{"compound": "CuAu-ordered GaAs0.5Sb0.5", "space_group": "P-4m2", "method": "DFT-LDA", "remark": "without LO-TO splitting", "highest-frequency Γ mode without LO–TO splitting [1/cm]": 246}
{"compound": "In3GaSe2S2", "space_group": "R3m", "system": "+1.6% biaxial strain in the (0001) plane", "method": "MACE-MPA-0+D3(BJ) (machine-learned potential)", "E_strain [meV atom⁻¹]": 4.305, "average in-plane stress (σxx + σyy)/2 (tensile > 0) [GPa]": 1.533}
{"compound": "PbSb2O6-type O6Sb2Sr", "method": "LAK", "calculated min. direct gap [eV]": 4.069}
{"compound": "NiPtSi4Zr2", "space_group": "Pm", "method": "revPBE", "remark": "doubtful: it includes the strain energy of another functional's geometry", "enthalpy of formation [eV atom⁻¹]": -0.64}
{"compound": "ScInN2", "space_group": "P4/mmm", "system": "+1% uniaxial strain along [001], other dimensions held", "method": "GGA-PBE", "calculated min. direct gap [eV]": 1.101}
{"compound": "Al2As3In", "space_group": "I-4m2", "method": "DFT-LDA", "lowest zone-centre optic mode frequency (negative when imaginary) [1/cm]": 62.12}
{"compound": "ordered W0.5Mo0.5N", "space_group": "P3m1", "system": "applied [1-100]–[11-20] shear of +4.5%", "method": "GGA-PBEsol", "average DOS within approximately ±0.4 eV of the Fermi level [states/eV per atom]": 0.382, "E_strain [meV atom⁻¹]": 13.31, "shearing stress (τ) [GPa]": 9.506}
{"compound": "Al2As6Ga3In", "space_group": "P31m", "system": "-0.8% (0001) biaxial strain", "method": "PBE+D3(BJ)", "calculated band gap [eV]": 0.55}
{"compound": "AuIn2", "space_group": "Fm-3m", "measured": "volume = 22.91 Å³/atom (diffraction)", "method": "PBEsol+D3(BJ)", "volume per atom [A^3/atom]": 22.4}
{"compound": "AsTa", "space_group": "I4_1md", "method": "GGA-PBE", "B0 [GPa]": 176}
{"compound": "Sc2InAlN4", "space_group": "Pmmm", "system": "+1.5% biaxial strain in the (001) plane", "method": "GGA-PBE", "volume per atom [A^3/atom]": 11.4}
{"compound": "ordered Sn0.5Ge0.25Si0.25", "space_group": "P-4m2", "system": "-0.5% (001) biaxial strain", "method": "GFN1-xTB (tight binding)", "E_strain [meV atom⁻¹]": 0.314, "average in-plane stress (σxx + σyy)/2 (tensile > 0) [GPa]": -0.348}
{"compound": "IrNi3Si4", "space_group": "Pm", "system": "-1.5% (010) biaxial strain", "method": "GFN1-xTB (tight binding)", "remark": "doubtful: it relaxed to a cell whose proportions differ from the given one's by over 8%", "E_strain [meV atom⁻¹]": 2.657, "average in-plane stress (σxx + σyy)/2 (tensile > 0) [GPa]": -1.994}
{"compound": "FMnN", "space_group": "Pmn2_1", "system": "uniaxial [001] strain of +2%", "method": "GGA-PBEsol", "lattice parameter along the a axis [Å]": 2.849, "lattice parameter b [Å]": 9.554, "unit-cell parameter c [Å]": 4.688, "calculated density [g/cm3]": 4.579, "average distance from each atom to its closest neighbor [Å]": 1.844, "minimum first-shell distance around F [Å]": 1.942}
{"compound": "CoGe3Ni3Si", "space_group": "Pm", "method": "GGA-PBE", "calculated band gap [eV]": 0.00}
{"compound": "Co2O4Zr", "space_group": "P4_1", "method": "r²SCAN", "maximum local spin moment [μB]": 2.640}
{"compound": "ordered Al0.6In0.2Ga0.2N", "space_group": "R3m", "method": "DFT-LDA", "remark": "without LO-TO splitting", "highest-frequency Γ mode without LO–TO splitting [1/cm]": 773}
{"compound": "P2TaNbO8", "space_group": "I-4m2", "method": "DFT-LDA", "average DOS within approximately ±0.4 eV of the Fermi level [states/eV per atom]": 0.650}
{"compound": "As3CsHg4", "space_group": "P4/mmm", "method": "PBE+D3(BJ)", "average DOS within approximately ±0.2 eV of the Fermi level [states/eV per atom]": 0.338}
{"compound": "tetragonal PbTiO3", "space_group": "P4mm", "system": "+3% uniaxial strain along [110]", "method": "GGA-PBE", "remark": "doubtful", "me* [mₑ]": 0.95}
{"compound": "wüstite (FeO)", "system": "+1% (001) biaxial strain", "measured": "unstrained FeO (Fm-3m): volume = 10.12 Å³/atom (298 K, diffraction)", "method": "GGA-PBEsol", "volume per atom [A^3/atom]": 9.7}
{"compound": "Sr3HfZr2O9", "space_group": "P4/mmm", "method": "HSE", "calculated band gap [eV]": 4.90}
{"compound": "Pt2Si", "space_group": "P-62m", "system": "uniaxial [1-100] strain of -1.5%", "method": "GGA-PBE", "average DOS within approximately ±0.2 eV of the Fermi level [states/eV per atom]": 0.199}
{"compound": "C7Sn", "space_group": "R3", "method": "PET-MAD-S 1.6 (machine-learned potential)", "lowest zone-centre optic mode frequency (negative when imaginary) [1/cm]": -355.0}